Computed values

## W₂FePt₉ in P4/mmm, tetragonal
LDA (VWN) results
net moment: 0.24 μB/atom

## ZrV₂O₆ in Cm, monoclinic, up-up-down spin configuration
DFT (r2SCAN) results
net moment: 0.07 μB/atom

## Fe3GeO4 in I-42m
OFR2 results
remark: not the ground state
net moment: 1.50 μB/atom

## Mn2Mo2Cr3Ru in Pmmm
DFT (PBEsol) results
remark: doubtful
net moment: 0.39 μB/atom

## MnFe₂Ni in P4/mmm, tetragonal
DFT (r2SCAN) results
net moment: 2.47 μB/atom

## U₂CoS₅ in C2/c, monoclinic, +1.5% biaxial strain parallel to (001)
DFT (PBEsol) results
net moment: 0.55 μB/atom

## CoPt in P4/nmm, tetragonal
DFT (PBEsol) results
net moment: 1.04 μB/atom
experiment: CoPt (tetragonal, P4/mmm): saturation moment per atom = 1.18 μB (low temperature)

## Y₂Mn₃CoSn₄ in P4̄m2, tetragonal
DFT (PBEsol) results
net moment: 0.74 μB/atom

## monostrontium ruthenate in Imma, orthorhombic, -2% biaxial strain parallel to (010)
DFT (PBEsol) results
net moment: 0.32 μB/atom
experiment: unstrained SrRuO3 (orthorhombic perovskite, Pnma): saturation moment per atom = 0.32 μB (single crystal, magnetization)

## CrPt in P4/mmm, tetragonal
PBEsol+SOC results
net moment: 0.00 μB/atom

## UPtGa₅ in P4/mmm, tetragonal
HSEsol results
remark: doubtful
net moment: 0.28 μB/atom

## defect chalcopyrite manganese selenogallate
TPSS results
net moment: 0.71 μB/atom